| compound | symmetry | case | method | result | measured |
|---|---|---|---|---|---|
| Y₂Se₂Te | No. 119 | - | PET-MAD-S 1.6+D3(BJ) (machine-learned potential) | lowest ω_opt(Γ) (< 0 if imaginary) 22.65 cm⁻¹ | - |
| InGaP2 | P3m1 | +1.5% shear strain between [11-20] and [1-100] | GGA-PBEsol | lowest ω_opt(Γ) (< 0 if imaginary) 60.20 cm⁻¹ | - |
| α-BeO | - | - | r2SCAN meta-GGA | lowest ω_opt(Γ) (< 0 if imaginary) 339.0 cm⁻¹ | - |
| AlGaN₂ | No. 123 | - | GGA-PBEsol | lowest ω_opt(Γ) (< 0 if imaginary) 223.4 cm⁻¹; average high-frequency dielectric constant 6.497; static refractive index n(0) averaged over directions 2.549; birefringence (ne − no) 0.004 | Al0.5Ga0.5N (alloy, P63mc): electronic permittivity = 4.4 (film, in the basal plane, infrared ellipsometry) |
| cubic CaTiO3 | Pm-3m | - | GGA-PBE | lowest ω_opt(Γ) (< 0 if imaginary) -143.2 cm⁻¹ | - |
| HfAlC2 | R-3m | - | PW91 | lowest ω_opt(Γ) (< 0 if imaginary) 174.2 cm⁻¹ | - |
| Pb₃C₂Ge | No. 44 | - | MACE-MPA-0 (machine-learned potential) | lowest ω_opt(Γ) (< 0 if imaginary) 48.54 cm⁻¹ | - |
| α-quartz SiO₂ | No. 154 | +1.5% uniaxial strain along [1-100] | GGA-PBEsol | lowest ω_opt(Γ) (< 0 if imaginary) 114.4 cm⁻¹; average high-frequency dielectric constant 2.465; static refractive index n(0) averaged over directions 1.570 | unstrained SiO2 (quartz, P3121): refractive index = 1.553 (at 589.3 nm, 293 K); unstrained SiO2 (α-quartz, P3121): electronic permittivity = 2.4 |